Simulation summary

hybrid DFT (HSE06) run on Hf2CuAs4 (P-4m2) (remark: doubtful: it includes the strain energy of another functional's geometry) finished: formation energy per atom = -0.72 eV atom⁻¹
DFT-LDA run on hexagonal zinc selenide finished: volume per atom = 21.7 Å³/atom [measured: volume 22.39 Å³/atom (diffraction)]
DFT (PBEsol) run on CuAu-ordered Ga0.5Al0.5As finished: volume per atom = 22.8 Å³/atom
DFT (PBEsol) run on HfTeCl2 (R3m) finished: minimum optical phonon frequency ω_min at the Γ point (imaginary modes negative) = 101.1 1/cm, average high-frequency dielectric constant = 12.20, zero-frequency electronic refractive index (directional average) = 3.493